{"formula": "LaPdGa6", "sg": "P4/mmm", "case": "(102) surface, ending in Ga over Ga and Ga", "xc": "r2SCAN", "WF [eV]": 4.3}
{"formula": "TiVP", "sg": "Pnma, #62", "case": "(100) surface, half a layer of P termination above V", "xc": "r2SCAN", "WF [eV]": 4.5}
{"formula": "BaNbS3", "sg": "P63/mmc", "case": "(10-11) surface, ending in half a plane of S over Nb", "xc": "r2SCAN", "WF [eV]": 4.8}
{"formula": "Pt5SnP", "sg": "P4/mmm", "case": "(100) surface, ending in half a plane of Pt2Sn over Pt3P", "xc": "r2SCAN", "WF [eV]": 4.7}
{"formula": "Sc2PdAg", "sg": "P4/mmm, #123", "case": "(100) surface, 2 Sc termination above PdAg", "xc": "r2SCAN", "WF [eV]": 3.4}
{"formula": "Y2C3", "sg": "I-43d", "case": "(211) surface, ending in Y over Y and C", "xc": "r2SCAN", "WF [eV]": 2.8}
{"formula": "La3CuN3", "sg": "P4/mmm", "case": "(001) surface, ending in LaN over LaN and Cu", "xc": "r2SCAN", "WF [eV]": 1.4}
{"formula": "NbNiB2", "sg": "Pnma, #62", "case": "(001) surface, B termination above Nb", "xc": "r2SCAN", "WF [eV]": 4.7}
{"formula": "MnGaSn", "sg": "I4/mmm, #139", "case": "(110) surface, half a layer of Mn termination above GaSn", "xc": "r2SCAN", "WF [eV]": 3.8}
{"formula": "BaPtSn3", "sg": "I4mm, #107", "case": "(101) surface, Sn termination above Pt", "xc": "r2SCAN", "WF [eV]": 4.5}
{"formula": "B11 ZrAg", "case": "(101) surface, Zr termination above Ag", "xc": "r2SCAN", "WF [eV]": 3.3}
{"formula": "DyAuAl", "sg": "Pnma, #62", "case": "(001) surface, Dy termination above Au", "xc": "r2SCAN", "WF [eV]": 3.3}
{"formula": "YRh4Ga2Al", "sg": "R-3m, #166", "case": "(0001) surface, half a layer of Y termination above Rh", "xc": "r2SCAN", "WF [eV]": 2.5}
{"formula": "Ta2CoAl3", "sg": "R-3m", "case": "(01-12) surface, ending in half a plane of Al over Ta", "xc": "r2SCAN", "WF [eV]": 4.3}
{"formula": "CaIr2Ge2", "sg": "I4/mmm", "case": "(001) surface, ending in Ge over 2 Ir", "xc": "r2SCAN", "WF [eV]": 4.7}
{"formula": "ScAu2In", "sg": "Fm-3m", "case": "(111) surface, ending in Au over Sc", "xc": "r2SCAN", "WF [eV]": 4.8}
{"formula": "VRu2Ir", "sg": "P1", "case": "(001) surface, ending in RuIr over VIr", "xc": "r2SCAN", "WF [eV]": 4.9}
{"formula": "Ta2NbMoB4", "sg": "Amm2, #38", "case": "(102) surface, Ta termination above 2 B and Nb", "xc": "r2SCAN", "WF [eV]": 4.5}
{"formula": "ZrNi4Zn", "sg": "F-43m", "case": "(111) surface, ending in half a plane of Zn over Ni", "xc": "r2SCAN", "WF [eV]": 4.4}
{"formula": "NiPt", "sg": "C2/m, #12", "case": "(100) surface, Pt termination above Ni", "xc": "r2SCAN", "WF [eV]": 5.2}
{"formula": "Ca2SnGe2", "sg": "P4/mbm, #127", "case": "(110) surface, Ge termination above Ca2Ge2", "xc": "r2SCAN", "WF [eV]": 4.2}
{"formula": "Nb4CrSi3", "sg": "I4/mcm, #140", "case": "(101) surface, Nb termination above Si", "xc": "r2SCAN", "WF [eV]": 4.0}
{"formula": "3R-AgNiO2", "case": "(10-11) surface, half a layer of O termination above Ni", "xc": "r2SCAN", "WF [eV]": 5.4}
{"formula": "Sn5Te6", "sg": "C2/m, #12", "case": "(001) surface, half a layer of Sn termination above 3 Te", "xc": "r2SCAN+rVV10", "WF [eV]": 4.5}
{"formula": "W4O10(PO4)", "sg": "P212121", "case": "(010) surface, ending in W2O4 (out of W3O9) over W3O9 and W2O10P2", "xc": "r2SCAN", "WF [eV]": 6.1}
{"formula": "Sr2CaAg2", "sg": "P4/mbm, #127", "case": "(110) surface, 2 Ca termination above Sr", "xc": "r2SCAN", "WF [eV]": 2.6}
{"formula": "face-centered cubic Pt", "case": "(110) surface, Pt termination above Pt", "measured": "work function = 5.4 eV ((110) face)", "xc": "r2SCAN", "WF [eV]": 5.3}
{"formula": "Ba7Al4Ge9", "sg": "Fmm2", "case": "(131) surface, ending in Ge over Ba, Ge and Ba", "xc": "r2SCAN", "WF [eV]": 2.9}
{"formula": "ordered Ta0.375Nb0.625", "sg": "P4/mmm, #123", "case": "(100) surface, TaNb3 termination above Ta2Nb2", "xc": "r2SCAN", "WF [eV]": 3.6}
{"formula": "NbFe4Ru", "sg": "F-43m", "case": "(100) surface, ending in 2 Fe over Nb", "xc": "r2SCAN", "WF [eV]": 4.3}
{"formula": "Er2Pd2In", "sg": "P4/mbm, #127", "case": "(100) surface, half a layer of In termination above Pd", "xc": "r2SCAN", "WF [eV]": 4.0}
{"formula": "U2Co2Al", "sg": "P4/mbm, #127", "case": "(201) surface, Co termination above U", "xc": "r2SCAN", "WF [eV]": 3.1}